DFT results

Crystal & Symmetry & Case & experiment & Method & Remark & Result \\
\hline
tetragonal IrNiSi₂ & P4mm & - & - & PBEsol & - & V/N 13 Å³/atom \\
orthorhombic Fe₃Ni₃AlSb & Amm2 & biaxial ε_∥ = -1.5%, (001) plane & - & AM05 & - & N(E) within ~0.2 eV of E_F 0.796 states/eV per atom; spin polarisation near the Fermi level -27.04 %; largest single-site spin moment (m_max) 1.955 μB \\
hexagonal WMo₂N₃ & P6₃/mmc & biaxial ε_∥ = -0.8%, (0001) plane & - & PBEsol & - & a 2.811 angstrom; unit-cell parameter c 17.10 angstrom; ρ 11.86 g/cm³; mean distance to the closest neighbouring atom 2.154 angstrom; minimum first-shell coordination distance d_min of W 2.156 angstrom; maximum first-shell bond length around tungsten 2.156 angstrom \\
HfZrO4 & Pc & +3% biaxial strain in the (001) plane & - & HSE06@PBE & - & calculated energy gap 5.5 eV \\
trigonal ordered Ga₀.₇₅Al₀.₂₅N & P3m1 & uniaxial [0001] strain of -1.6% & - & PBEsol+D3 & - & V/N 11 Å³/atom \\
orthorhombic Nb₂VN₃ & Immm & - & - & revPBE & - & magnetic moment 0.2 μB per atom \\
TeO2 & P43212 & -0.8% biaxial strain in the (001) plane & unstrained TeO2 (P41212): volume 14.70 Å³/atom (diffraction) & PET-OMat-S (machine-learned potential) & - & V/N 16 Å³/atom \\
monoclinic NiAg₄ & C2/m & - & - & r2SCAN & - & calculated energy gap 0.0 eV \\
rhombohedral KO3I & R3m & - & - & PBE & without LO-TO splitting & highest phonon wavenumber at q = 0 (without LO–TO splitting) 708 cm-1 \\
ReNBr & P-6m2 & - & - & PBEsol & - & N(E) within ~0.2 eV of E_F 0.642 states/eV per atom \\
orthorhombic Fe₃Co₄Ni₅ & Pmm2 & - & - & r2SCAN & - & calculated energy gap 0.0 eV \\
monoclinic TaNb₃W₄Mo₄ & Cm & - & - & PBE & - & minimum first-shell coordination distance d_min of Ta 2.787 angstrom; maximum first-shell bond length around tantalum 2.820 angstrom \\
hexagonal ScRe₆Sn₆ & P6/mmm & using the ScMn₆Sn₆ cell parameters & - & LDA & - & N(E) within ~0.4 eV of E_F 0.823 states/eV per atom \\
monoclinic Nb₄TaVC₂N₄ & Cm & uniaxial [100] strain of +1% & - & r2SCAN & - & N(E) within ~0.4 eV of E_F 0.474 states/eV per atom; strain energy per atom 1.459 meV/atom; applied uniaxial stress (σ > 0 for tension) 4.484 GPa \\
orthorhombic La₃Mn₃Sb₄ & Fdd2 & - & - & PBE & - & heat of formation -0.5 eV/atom \\
rhombohedral BaSrLaRuO₆ & R3 & biaxial ε_∥ = -4.5%, (0001) plane & - & AM05 & - & largest single-site spin moment (m_max) 1.855 μB \\
orthorhombic ordered Sc₀.₅Al₀.₅N & Pmmn & - & - & HSE03 & - & calculated smallest valence-to-conduction band gap at the same k-point 1.832 eV \\
rhombohedral MoCu & R3̄m & - & - & PBE & - & N(E) within ~0.2 eV of E_F 0.751 states/eV per atom; average Fermi velocity 5.699 10⁵ m/s \\
HgMg3S3Se & P3m1 & - & - & PBE & - & V/N 25 Å³/atom \\
trigonal CdSiCS & P3m1 & ε = -1.5% along [0001], all other strain components zero & - & r2SCAN & - & electron effective mass m* 0.32 mₑ \\
orthorhombic GaAlB₂As₄ & Pmm2 & - & - & r2SCAN & - & calculated energy gap 0.0 eV \\
hexagonal SrReH₉ & P6₃/mmc & - & - & PBEsol & - & V/N 9 Å³/atom \\
cubic strontium titanate & - & optimization started from an orthorhombic Pmmm cell & smallest direct gap 3.85 eV (spectroscopic ellipsometry at room temperature) & PBE0 & - & calculated smallest valence-to-conduction band gap at the same k-point 4.532 eV \\
Mn3InC & Pm-3m & - & - & revPBE & doubtful & heat of formation 0.0 eV/atom \\
rhombohedral TaTi₄C₅ & R3̄m & uniaxial [0001] strain of +1.5% & - & PBEsol & - & N(E) within ~0.2 eV of E_F 0.231 states/eV per atom; strain energy per atom 3.171 meV/atom; applied uniaxial stress (σ > 0 for tension) 6.817 GPa \\
SnSeS & - & nanosheet & - & PBEsol & doubtful & ionization potential 6.5 eV \\
wurtzite cadmium telluride & - & biaxial ε_∥ = -2%, (0001) plane & - & SevenNet-0 (machine-learned potential) & - & strain energy per atom 5.103 meV/atom; average of the two in-plane principal stresses (tension taken as positive) -1.111 GPa \\
trigonal Sn₂S₂SeTe & P3m1 & uniaxial [0001] strain of -1% & - & LDA & - & N(E) within ~0.4 eV of E_F 0.271 states/eV per atom \\
α-titanium & P6₃/mmc & biaxial ε_∥ = +2.4%, (0001) plane & - & PBEsol & - & N(E) within ~0.2 eV of E_F 1.085 states/eV per atom; strain energy per atom 10.53 meV/atom; average of the two in-plane principal stresses (tension taken as positive) 4.675 GPa \\
tetragonal ZrCuPb₂ & P4/nmm & - & - & PBEsol & - & C33 133.2 GPa; C44 21.66 GPa; polycrystalline Poisson's ratio ν (Hill average) 0.343; longitudinal wave velocity of the polycrystalline aggregate 3.432 km/s; polycrystalline transverse sound velocity 1.677 km/s; Debye temperature derived from elastic moduli 202.8 K \\
monoclinic dilead molybdate & C2/m & - & band gap 4.25 eV (single crystal, optical absorption edge) & PW91 & - & calculated energy gap 2.7 eV \\
tetragonal AgGaZr₂O₆ & P4/mmm & - & - & PBE & doubtful: it includes the strain energy of another functional's geometry & heat of formation -1.9 eV/atom \\